## Ce2N2Se (No. 164), ε_biax = -1% in the (0001) plane
hybrid DFT (HSE06) results
out-of-plane strain normal to (0001): 0.778 %

## ScIrCoAl (F-43m)
DFT (r2SCAN) results
mass per unit volume: 9.522 g/cm3
avg. NN distance rNN: 2.635 angstrom
cell parameter a: 6.085 angstrom
⟨dNN⟩ (Sc site, 8-fold coordination): 2.635 angstrom

## NaO2Rh (No. 227)
PBEsol+DMFT results
calculated Eg: 2.31 eV
observed: NaO2Rh (R-3m): band gap 1.8 eV (298 K, UV-vis diffuse reflectance)

## Lu5C (R-3m)
DFT (r2SCAN) results
remark: without LO-TO splitting
top zone-centre optical mode: 439 cm⁻¹

## Ge4Se4SnTe (No. 160), ε_biax = +1.5% in the (0001) plane
B3PW91 results
calculated smallest valence-to-conduction band gap at the same k-point: 1.150 eV

## NaH3N3C3O3Cl (R3m)
DFT (PBEsol) results
remark: doubtful
directional harmonic mean hole mass ⟨1/mh*⟩⁻¹: 5.127 m_e

## AlIrMnTa (No. 216), +0.75% [111] uniaxial strain
DFT (PBEsol) results
calculated Eg: 0.00 eV

## STe2Zr (No. 11), same cell size and shape as TiTe2S
rVV10 results
lowest zone-center optical phonon frequency (negative if imaginary): 57.83 cm⁻¹

## F6FeNb (No. 225)
DFT (PBEsol) results
atomic volume: 15.9 A^3/atom
observed: F6FeNb (R-3): volume 14.85 Å³/atom (diffraction)

## AgAu3Hf2 (No. 99)
hybrid DFT (HSE06) results
calculated Eg: 0.00 eV

## WNb2Al9 (Fmmm)
DFT (PBEsol) results
Debye temperature ΘD from the average sound velocity: 565.6 K

## Si5C3 (I-42m), +1.5% uniaxial strain along [001]
DFT (PBEsol) results
E_strained − E_unstrained: 1.880 meV atom⁻¹
longitudinal stress in uniaxial tension (+) or compression (−): 3.393 GPa

## AlMo4N2Ru (No. 187)
hybrid DFT (HSE06) results
DOS near EF (about ±0.2 eV): 0.496 states/eV per atom

## HfIn (No. 11)
DFT (PBEsol) results
remark: doubtful: it relaxed to a cell whose proportions differ from the given one's by over 8%
DOS near EF (about ±0.2 eV): 0.794 states/eV per atom
⟨vF⟩: 4.013 10⁵ m/s
ħω_p (directional average): 4.603 eV
ρ0λ averaged over transport directions: 11.23 10⁻¹⁶ Ω m²

## B2O6PtSr (No. 148), 2 GPa
DFT (PBEsol) results
calculated smallest valence-to-conduction band gap at the same k-point: 2.519 eV

## TlYS2 (R3m)
DFT (LDA) results
atomic volume: 24.4 A^3/atom

## Sr4CdO5 (I4/mmm)
MACE-MPA-0 (machine-learned potential) results
lowest zone-center optical phonon frequency (negative if imaginary): -42.61 cm⁻¹

## MgCd4S2Te3 (R3m)
hybrid DFT (HSE06) results
cell parameter a: 4.430 angstrom
lattice constant c: 54.30 angstrom
mass per unit volume: 4.971 g/cm3
avg. NN distance rNN: 2.638 angstrom

## CoCuIn3 (No. 156)
v2-sregTM results
DOS near EF (about ±0.2 eV): 0.391 states/eV per atom

## Ag2CdGeS2Se2 (Fmm2)
DFT (LDA) results
calculated Eg: 0.00 eV

## BaBi2MnOTi (No. 47)
DFT (PBEsol) results
remark: doubtful: it relaxed to a cell whose proportions differ from the given one's by over 8%
lowest zone-center optical phonon frequency (negative if imaginary): 67.22 cm⁻¹

## NaSTl (No. 129)
vdW-DF2 results
remark: doubtful: the cell is unstable against strain in DFT
C11: 39.31 GPa
C12: 12.51 GPa
C13: 20.99 GPa
C33: 41.19 GPa
C44: -6.27 GPa

## KSeO2Cl (P21/m)
DFT (PBEsol) results
Debye temperature ΘD from the average sound velocity: 142.0 K

## CoPt2Ni (P2/m), +2.4% biaxial strain in the (001) plane, other dimensions held
DFT (LDA) results
calculated Eg: 0.00 eV

## Ca2HfP3SbZr (No. 6), ε_biax = -1% in the (001) plane
PET-MAD-S 1.6 (machine-learned potential) results
atomic volume: 22.5 A^3/atom

## N2Sn2Sr (No. 166), same cell size and shape as CaSn2N2
r2SCANh results
calculated smallest valence-to-conduction band gap at the same k-point: 1.905 eV

## Ge7Sn (No. 121)
DFT (PBEsol) results
lowest zone-center optical phonon frequency (negative if imaginary): 63.08 cm⁻¹
κl,avg (300 K): 23.71 W m-1 K-1
lattice thermal conductivity perpendicular to the c axis at room temperature: 23.86 W m-1 K-1
c-axis lattice thermal conductivity at room temperature: 23.41 W m-1 K-1
direction-averaged lattice contribution to the thermal conductivity at room temperature with every element isotopically pure: 25.48 W m-1 K-1
observed: Ge0.875Sn0.125 (alloy, Fd-3m): thermal conductivity 5.2 W/(m K) (film, 700 nm, 295 K, Raman thermometry)

## N2S2Sb (No. 12)
HSE12s results
DOS near EF (about ±0.4 eV): 0.328 states/eV per atom

## Bi2Se2IBr (Pm), +1.6% uniaxial strain along [001]
rVV10 results
E_strained − E_unstrained: 0.807 meV atom⁻¹
longitudinal stress in uniaxial tension (+) or compression (−): 0.471 GPa

## GeSeSnTe (No. 160), 0.5 GPa
DFT (PBEsol) results
calculated Eg: 0.20 eV

## Cl4Cs3Fr3H2 (No. 12)
DFT (r2SCAN) results
atomic volume: 41.0 A^3/atom

## AsCa4P11 (No. 1), ε_biax = +2% in the (100) plane
QSGW results
calculated Eg: 2.07 eV